Simulation summary

When Zn3GaS4Br [I-4] is calculated with r2SCAN+rVV10, the mass per unit volume is 4.10 g cm⁻³, the formation energy ΔE_cp relative to the most competing phases is 19 meV per atom and the cohesive energy per atom is 3.34 eV per atom.
We ran r2SCAN+rVV10 on CaGeOSe₂ [P2₁2₁2₁] and found that its K_0 is 32 GPa.
We ran DFT (r2SCAN) on Zn2(AsO4)(OH) [Pnnm] and found that its average volume per atom is 11.9 A^3/atom. Experimentally, it has a volume of 11.88 Å³/atom (diffraction).
When CoCu2GaSb2 [I212121] is calculated with r2SCAN+rVV10, the K_0 is 106 GPa.
When the HfScAgSe₂S₂ (110) surface [P4₁22] (slab: large) is calculated with the study of adsorption in HSE06+D4 (starting from r2SCAN's structures), the HSE06-D4 adsorption energy of CO is -0.79 eV.
When the La-Cu-Sn compound La₃Cu₄Sn₄ [Immm] is calculated with DFT (r2SCAN), the E_form is -0.58 eV per atom.
We ran the study of a defect (r2SCAN, against HSE06's band edges) on interstitial Au in scheelite-type HfSiO4 [I41/a] and found that its defect formation enthalpy at mid-gap E_F under the growth conditions most favourable to the defect is 8.91 eV and its formation energy of interstitial Au at mid-gap, referenced to elemental Au is 8.91 eV.
When the (001) surface of AlOF [Pnma] (atoms: as cut) is calculated with r2SCAN+rVV10, the semilocal ionization energy is 5.54 eV and the electron affinity E_ea calculated with a semilocal XC functional is -0.60 eV.